Simulation summary

compound & space group & system & method & remark & volume [Å³/atom] & measured \\
\hline
WMo$_{2}$AlN$_{4}$ & Cm, monoclinic & - & PBE & - & 12.5 & - \\
Na3As & P63/mmc & - & PBEsol & - & 24.6 & volume = 25.17 Å³/atom (diffraction) \\
GeTi2O6 & C222 & - & rigid-ion Morse (force field) & - & 18.5 & - \\
RuCoPtAl$_{3}$ & P4mm, tetragonal & - & PET-OMat-S (machine-learned potential) & - & 13.3 & - \\
TiPdSi$_{2}$ & Pmc2$_{1}$, orthorhombic & - & SevenNet-l3i5 (machine-learned potential) & doubtful: it relaxed to a cell whose proportions differ from the given one's by over 8% & 15.0 & - \\
ordered Si$_{0.5}$Sn$_{0.5}$ & P6$_{3}$/mmc, hexagonal & - & GFN1-xTB (tight binding) & doubtful: it relaxed to a cell whose proportions differ from the given one's by over 8% & 18.6 & - \\
Ba$_{2}$PdHgO$_{4}$ & P4/mmm, tetragonal & - & LDA & - & 17.8 & - \\
ordered Ge$_{0.25}$Si$_{0.75}$O$_{2}$ & C2, monoclinic & -0.75% isotropic strain within the (001) plane & rigid-ion Morse (force field) & - & 14.2 & - \\